Simulation summary

| Formula | Space group | System | Method | Remark | Result | observed |
|---|---|---|---|---|---|---|
| Fe-B-Nb glass (22 at.% B and 8 at.% Nb, balance Fe) | - | - | DFT (r2SCAN) | a learned potential made the glass; the density missed its lab check | mean coordination by solid-angle shells 12.093; mean bond length by solid-angle shells 2.503 Å | - |
| CaMgPt2Ga | I-4m2 | - | DFT (r2SCAN) | - | Pt-site V_zz -24.5 ×10²¹ V/m²; asymmetry parameter of the electric field gradient at Pt 0.47 | - |
| NaYRuH6 | F-43m | at 300 K | DFT (r2SCAN) | - | lattice heat conductivity 14 W/(m·K); κ_L (isotopically pure) 14 W/(m·K); lattice thermal conductivity including grain-boundary scattering (100 nm grains) 9.1 W/(m·K); lattice thermal diffusivity 6.5 mm²/s; heat-capacity-weighted anharmonic linewidth-to-frequency ratio in percent 0.94 | - |
| In2Te2S | C2/m | - | r²SCAN+SOC | - | intrinsic σ/τ along the most conductive axis at 600 K 1.5e-05 ×10¹⁸ per Ω m s; electrical conductivity divided by relaxation time (undoped, second-best conducting axis, 600 K) 3.8e-06 ×10¹⁸ per Ω m s | - |
| MnRh3In2 | P-3m1 | - | r²SCAN+SOC | - | MAE density -0.0061 MJ/m³; magnetic anisotropy energy (MAE) -0.0036 meV per magnetic atom | - |
| Rb2LiHg3F12 | R-3 | - | DFT (r2SCAN) | - | m_e* 20.00 m_0 | - |
| NiIr | C2/m | - | DFT (r2SCAN) | - | Ir quadrupolar coupling constant C_Q (absolute value) 125 MHz; highest ν_NQR(Ir) 63.6 MHz | - |
| VSeBr | C2/m | - | r²SCAN+SOC | - | m_orb(Se) for M ∥ b 0.010 μB; m_L(Se) with the spin axis along [0.02 0 1] 0.006 μB | - |
| Ca3Al2Ge3O12 | Ia-3d | 300 K | DFT (r2SCAN) | - | lattice heat conductivity 11 W/(m·K); lattice thermal conductivity including grain-boundary scattering (100 nm grains) 5.6 W/(m·K); lattice thermal diffusivity 3.9 mm²/s | - |
| film of AlSb (110) on SiO2 (100) (I-42d) | - | - | r²SCAN+rVV10 | - | work per unit area to separate the interface into two free surfaces 0.71 J m⁻²; interface dipole potential -0.69 eV | - |
| TbDyCl3 | C2/m | - | r²SCAN+rVV10 shifted to the HSE06 gap | 4f levels left out | direct-transition absorption coefficient α(589 nm) 25 per μm | - |
| La2Rh4PtB4 | Fmmm | - | DFT (r2SCAN) | - | asymmetry parameter of the electric field gradient at B 0.28 | - |
| YV2Ir2 | I4/mmm | 193Ir Mössbauer parameters | DFT (r2SCAN) | - | iridium quadrupole splitting Δ -2.95 mm/s; Ir-site V_zz -19.1 ×10²¹ V/m²; asymmetry parameter of the electric field gradient at Ir 0.00 | - |
| Hf2(CN2)N2 | P-3m1 | copper interstitial (Cu_i), optimal growth conditions for forming the defect | r²SCAN with HSE06 band edges | - | defect formation energy at the valence band maximum (q = +3) 0.96 eV; defect formation energy at the valence band maximum (q = +2) 1.17 eV; defect formation energy at the valence band maximum (q = +1) 1.01 eV | - |
| La2Cr2C3 | C2/m | - | DFT (r2SCAN) | - | maximum magnon velocity 58 km/s | - |
| Mg6GeO8 | Fm-3m | germanium-site antimony (Sb_Ge), optimal growth conditions for forming the defect | r²SCAN with HSE06 band edges | - | defect formation energy at the valence band maximum (q = +1) -2.74 eV; defect formation energy at the valence band maximum (q = -1) 8.07 eV | - |
| P63/mmc Ta2AlC(0001) on Fd-3m MgIn2S4(100) | - | - | r²SCAN+rVV10 with HSE06 band edges | this method failed a lab check: a barrier's change between two metals on one substrate | Schottky barrier Φ_n -0.06 eV; Schottky barrier Φ_p 2.79 eV | - |
| KV(HPO3)2 | Cmc21 | - | r²SCAN+U | - | 1D u_rms(K) at 0 K 0.065 angstrom; 1D u_rms(V) at 0 K 0.041 angstrom; 1D u_rms(H) at 0 K 0.128 angstrom; 1D u_rms(P) at 0 K 0.043 angstrom; 1D u_rms(O) at 0 K 0.065 angstrom | - |
| Sc4O4Se3 | Amm2 | - | HSE06+SOC | - | intrinsic σ/τ at 600 K 4.3e-05 ×10¹⁸ per Ω m s | - |
| Ba7Mg2Au2 | Cmmm | - | DFT (r2SCAN) | - | Mg-site V_zz -0.32 ×10²¹ V/m²; asymmetry parameter of the electric field gradient at Mg 0.84; Mg quadrupolar coupling constant C_Q (absolute value) 1.56 MHz; highest ν_NQR(Mg) 0.424 MHz; Au-site V_zz -17.2 ×10²¹ V/m²; asymmetry parameter of the electric field gradient at Au 0.04 | - |
| wurtz-stannite Cu2CdSiS4 | - | using the r²SCAN-relaxed structure | G0W0 and the Wannier-Mott model, for the lowest exciton, which may be dark or indirect | with the binding by the Wannier–Mott model | calculated optical bandgap (E_g^opt) 2.30 eV | optical gap = 2.52 eV (at an unstated temperature, by diffuse reflectance spectroscopy) |
| C12H21N2NaS | P-1 | conduction electrons | r²SCAN+SOC | The electrons are so heavy that they may hop rather than move in bands, which the calculation assumes | largest ratio of power factor to scattering time at 900 K 1.3 ×10¹⁰ W/(m K² s) | - |
| anatase titanium dioxide | I41/amd | gold interstitial (Au_i), optimal growth conditions for forming the defect | r²SCAN with HSE06 band edges | further charges may be stable | defect formation energy at the valence band maximum (q = +2) -1.05 eV; defect formation energy at the valence band maximum (q = +1) 1.27 eV | - |
| HfMn2Al10 | Cmcm | - | DFT (r2SCAN) | - | mean Bader charge on manganese atoms -3.51 e; mean Bader charge on aluminum atoms 0.57 e | - |
| Sr8AgIn2 | C2/m | - | DFT (r2SCAN) | - | D(E_F) 0.52 per eV per atom | - |
| Sr4Au5Ge2 | P2/m | - | DFT (r2SCAN) | - | asymmetry parameter of the electric field gradient at Ge 0.20 | - |
| silver orthovanadate | C2/c | - | DFT (r2SCAN) | - | electron polaron effective mass 2.7 m_0 | - |
| monolayer BiOI on VTe2 | - | - | r²SCAN+rVV10 with HSE06 band edges | this method failed a lab check: a barrier's change between two contacts, against spectra | Schottky barrier Φ_n -0.087 eV | - |
| Y2CrPt9 | P4/mmm | - | r²SCAN+SOC | - | MAE density 0.40 MJ/m³; magnetic anisotropy energy (MAE) 0.49 meV per magnetic atom | - |
| GaAl3N4 | Cm | nitrogen interstitial (N_i) | r²SCAN with HSE06 band edges | - | E(3+/2+) - E_VBM 0.26 eV | - |
| Na2CuAuTe2 | P-6m2 | 197Au Mössbauer parameters | r²SCAN+rVV10 | - | gold quadrupole splitting Δ 4.20 mm/s; Au-site V_zz 39.6 ×10²¹ V/m²; asymmetry parameter of the electric field gradient at Au 0.00 | - |
| Te-Ge glass (13 at.% Ge, balance Te) | - | - | r²SCAN with HSE06's shift | a learned potential made the glass; this method failed a lab check: Tauc gap, between like materials | calculated E_Tauc 0.593 eV | - |